| Crystal | Space group | System | Functional | Remark | Result | observed |
|---|---|---|---|---|---|---|
| Fe3Pd8 | C2/m | (31-2) surface | r²SCAN | - | surface energy σ 1.59 J/m^2 | - |
| ZrCuSi | Pnma | (201) surface | r²SCAN | - | E_vac − E_F 3.87 eV | - |
| beta-Mn-type CMo3Re2 | - | - | GGA-PBEsol | - | enthalpy of formation -0.02 eV/atom | - |
| Zr3PbSnC2 | P2/m | - | r²SCAN | - | enthalpy of formation -0.71 eV/atom | - |
| CsO2Y(10-14) slab | R-3m | - | r2SCAN+rVV10 | - | surface energy σ 0.59 J/m^2 | - |
| Co3Zn4 | P-3m1 | - | r²SCAN | - | mean atomic volume 12.5 A^3/atom | - |
| N4Si2W | R3m | - | r2SCAN+rVV10 | - | enthalpy of formation -1.17 eV/atom | - |
| VNi4Cu2Pb | I-4m2 | (001) surface, no spin | r²SCAN | - | surface energy σ 0.26 J/m^2 | - |
| Au2Pt | P-3m1 | - | r2SCAN+rVV10 | - | enthalpy of formation 0.01 eV/atom | - |
| CoIrNi2OsPt3Rh2 | P4mm | - | r²SCAN | the magnetic order is undecided | magnetic moment per atom 0.00 Bohr magnetons per atom | - |
| Sc2O3 | Pna21 | (010) surface | r²SCAN | - | surface energy σ 1.55 J/m^2 | - |
| Co2NaO4 | R-3m | - | r²SCAN | - | enthalpy of formation -1.45 eV/atom | - |
| ordered AcAs0.25P0.75 | Pm-3m | - | r2SCAN+rVV10 | - | D_calc 7.07 g cm⁻³; energy relative to competing phases 4 meV atom⁻¹; E_coh 5.38 eV/atom | - |
| BaLa2Te4 | I-42d | - | r2SCAN+rVV10 | - | mean atomic volume 34.3 A^3/atom | - |
| Au7Sr4 | P2/m | - | r2SCAN+rVV10 | - | D_calc 10.14 g cm⁻³; energy relative to competing phases 35 meV atom⁻¹; E_coh 3.86 eV/atom; electronic DOS g(E_F) 0.32 per eV per atom | - |
| O4TaV | P-421m | - | r2SCAN+rVV10 | - | modulus of rigidity 105 GPa; Young's modulus of elasticity 275 GPa | - |
| AsN2Zr2 | C2/c | - | r²SCAN | - | magnetic moment per atom 0.00 Bohr magnetons per atom | - |
| HLiO4Te | Pc | - | r2SCAN+rVV10 | - | magnetic moment per atom 0.00 Bohr magnetons per atom | - |
| ordered Sn0.5Si0.5F3 | C2/c | - | r2SCAN+rVV10 | - | bulk modulus K 36 GPa | - |
| HgMoTe2 | P-6m2 | - | HSE | - | computed E_g^dir 1.56 eV; computed band gap with SOC 1.22 eV | - |
| O2Rb2Zn(010) slab | Ibam | - | r2SCAN+rVV10 | - | ionisation energy 2.33 eV | - |
| BaGeMgO4 | P63 | - | HSE | - | computed E_g^dir 5.46 eV | - |
| Ag2GeHgS4(001) slab | I-42m | - | r²SCAN | - | surface energy σ 0.30 J/m^2 | - |
| AsGa31MoSb16Sn7Te8 | Cm | - | r2SCAN+rVV10 | - | magnetic moment per atom 0.00 Bohr magnetons per atom | - |
| S6Ta3Ti | P63/mcm | - | rev-vdW-DF2 | the magnetic order is undecided | largest atom-resolved magnetic moment 0.73 Bohr magnetons; J_s 0.07 T; magnitude of the spin polarisation P at the Fermi energy 97 %; FM stabilisation energy against the most favourable competing order 3 meV per magnetic atom | - |
| N3Pb2Sc4 | P-3m1 | - | r²SCAN | - | enthalpy of formation -1.48 eV/atom | - |
| Cu7S | P4/nmm | - | r2SCAN+rVV10 | - | magnetic moment per atom 0.00 Bohr magnetons per atom | - |
| Cu2NiSr3 | P-3m1 | - | r²SCAN | - | D_calc 4.09 g cm⁻³; energy relative to competing phases 11 meV atom⁻¹; E_coh 3.02 eV/atom; electronic DOS g(E_F) 0.54 per eV per atom | - |
| HgIn2Ni3 | P6/mmm | - | r²SCAN | - | enthalpy of formation -0.08 eV/atom | - |
| GaS3Sc | Cmc21 | - | r2SCAN+rVV10 | - | interlayer sliding barrier 2.86 meV/Å^2 | - |
| Si2AsPCl2 | P3 | S on Cl's site | the study of a defect (r2SCAN+rVV10, along one configuration coordinate) | - | RT width of the acceptor PL band 0.35 eV; defect Huang-Rhys factor S 10.5 | - |
| AsOYZn | P4/nmm | - | HSE | - | computed E_g^dir 1.81 eV; computed band gap with SOC 1.71 eV; D_calc 5.89 g cm⁻³; energy relative to competing phases -16 meV atom⁻¹ | band gap 1.9 eV (optical) |